Calculated properties

Formula	Symmetry	System	lab value	Method	Remark	Result
dimorphite (tetraarsenic trisulfide)	-	(0 3 1) surface	-	r2SCAN+rVV10	-	surface energy 0.17 J/m2
monoclinic CdSnI$_4$	P2/m, No. 10	-	-	HSE06+D3	-	calculated least direct gap 2.74 eV; calculated band gap with spin-orbit coupling 2.15 eV; density 5.61 g/cm³; energy above competing phases 15 meV/atom
Bi2OS2	P4/nmm	-	optical gap = 0.99 eV (from a Tauc plot that assumes a direct transition, at an unstated temperature, by diffuse reflectance, on a powder)	HSE06	-	calculated band gap 1.28 eV
orthorhombic CuNiS$_2$	Cmc2$_1$, No. 36	-	-	r2SCAN	-	formation energy -0.37 eV/atom
trigonal SrAs$_2$O$_6$	P$\bar{3}$1m, No. 162	-	-	PBEsol, with HSE06's band energies	-	acoustic phonons' share of the electrons' resistance, to the nearest 5% 0.00 %; momentum relaxation time of electrons 17 fs; electron mobility from full matrix elements, along the best axis 75 cm²/(V s); size of the Seebeck coefficient with 10¹⁸ electrons per cm³, by that model 350 μV/K; electrons' density-of-states mass on HSE06's bands 0.46 mₑ; electron mobility in the basal plane, where the crystal is tetragonal, trigonal or hexagonal 75 cm²/(V s)
tetragonal In$_2$AlAs$_3$	I$\bar{4}$m2, No. 119	-	-	Boltzmann equation in the hybrid HSE06	-	share of the lattice thermal conductivity that is tunnelling between modes at 300 K by the Boltzmann equation in HSE06 0.40 %; ratio of the best direction's lattice thermal conductivity to the worst's at 300 K by the Boltzmann equation in HSE06 1.54; lattice thermal conductivity in its worst direction at 300 K by the Boltzmann equation in HSE06 14.67 W/(m K); mean width of the phonons, as a share of their frequency, at 300 K by the Boltzmann equation in HSE06 0.60 %; mean lattice thermal conductivity in HSE06 at 300 K 20.0 W/(m K)
SrAl2O4	P21	(011) surface	-	r2SCAN+rVV10	-	surface energy 1.59 J/m2
trigonal K$_2$Pb$_2$Ge$_2$O$_7$	P$\bar{3}$, No. 147	-	-	r2SCAN	-	density 5.43 g/cm³; energy above competing phases -42 meV/atom; cohesive energy 4.45 eV/atom
hexagonal Sc$_4$SiN$_3$	P6$_3$/mmc, No. 194	-	-	r2SCAN	-	density 3.93 g/cm³; energy above competing phases 70 meV/atom; cohesive energy 6.18 eV/atom; states at Fermi level 0.14 per eV per atom
cubic U$_3$Ni$_3$Sn$_4$(1 1 1)	I$\bar{4}$3d, No. 220	-	-	r2SCAN	-	surface energy 1.32 J/m2
Cu3AsSe4	I-42m	-	-	r2SCAN+rVV10	-	net magnetic moment 0.00 μB/atom
orthorhombic CsLa$_2$CuSe$_4$	Cmcm, No. 63	-	-	r2SCAN	-	formation energy -1.84 eV/atom
monoclinic Hf$_3$TiSn$_4$O$_{12}$	Pm, No. 6	-	-	r2SCANh	-	formation energy -2.64 eV/atom
orthorhombic GaAlN$_2$	Pmc2$_1$, No. 26	-	-	G0W0@r2SCAN, before the exciton	-	calculated band gap by G0W0, before the exciton 4.86 eV
MgMoN2	P63/mmc	-	-	r2SCAN	without LO-TO splitting	highest zone-center phonon frequency 794 cm-1
orthorhombic AgZn$_2$InSe$_4$	Pmn2$_1$, No. 31	-	-	r2SCAN+rVV10	-	formation energy -0.65 eV/atom